Simulation summary

When orthorhombic Cu₃BiS₂Te₂ in #35 is calculated with LDA, the average DOS within approximately ±0.2 eV of the Fermi level is 0.439 states/eV per atom.
We ran optB88-vdW on orthorhombic Ta₂WVC₄ in #38 and found that its volume is 11 Å³ per atom.
When hexagonal CaMgSi in #186 is calculated with PBEsol, the volume is 22 Å³ per atom. When CaMgSi (Pnma) is measured, the volume is 22.93 Å³/atom (296 K, diffraction).
We ran PET-OMAD-S (machine-learned potential) on tetragonal Rb₂HgGeSe₄ in #82 and found that its volume is 32 Å³ per atom.
When monoclinic Sn₃SeTe₂ in #15 is calculated with PBEsol, the E_form is -0.3 eV per atom.
When trigonal Zr₂Cu₄ZnAl in #164 (on the lattice of Zr2Ni4ZnAl) is calculated with PBEsol, the room-temperature resistivity is 32 micro-ohm cm.
We ran HSE06 on monoclinic YNbS₄ in #13 (on the lattice of LaNbS4) and found that its lowest ω_opt(Γ) (< 0 if imaginary) is 65.00 cm-1.
We ran r2SCAN on NaZnSeH in R-3m (+0.75% biaxial strain in the (11-20) plane) and found that its lowest ω_opt(Γ) (< 0 if imaginary) is 48.93 cm-1, its orientationally averaged electronic relative permittivity εr,∞ is 4.591 and its directionally averaged long-wavelength refractive index is 2.143.